Within MACE-MPA-0 (machine-learned potential), AlBC2Cu2 [P-6m2] is found to have a mean atomic volume of 10.5 Å^3/atom.

Measurements on SbAs (R-3m) find a volume of 25.35 Å³/atom (diffraction). antimony arsenide [Pm-3m] was studied in DFT (PBEsol), where its mean atomic volume equals 22.0 Å^3/atom.

AlAs3GaIn [Cm] was studied in PET-OMat-S+D3(BJ) (machine-learned potential), where its mean atomic volume equals 24.6 Å^3/atom.

Within MACE-MPA-0+D3(BJ) (machine-learned potential), BeCd2HgS4 [Pmm2] is found to have a mean atomic volume of 21.9 Å^3/atom.

S3TeTi4 [P-6m2] was studied in DFT (PBE), where its mean atomic volume equals 16.4 Å^3/atom.

As measured, TiN (Fm-3m) has a volume of 9.51 Å³/atom (diffraction). Within PET-OMAD-S (machine-learned potential), rock-salt TiN [Fm-3m] is found to have a mean atomic volume of 9.3 Å^3/atom.

Within DFT-LDA, Si4TaTi [P21/m] ((001) biaxial strain, ε = +1%) is found to have a mean atomic volume of 14.3 Å^3/atom.

Within SevenNet-0+D3(BJ) (machine-learned potential), ScIn3O6 [P-3m1] is found to have a mean atomic volume of 13.4 Å^3/atom.